formula; symmetry; case; method; average volume per atom [A^3/atom]; experiment
zinc-blende InP; F4̄3m; +0.8% uniaxial strain parallel to [001]; Vashishta (force field); 25.3; unstrained InP (F-43m): volume 25.27 Å³/atom (diffraction)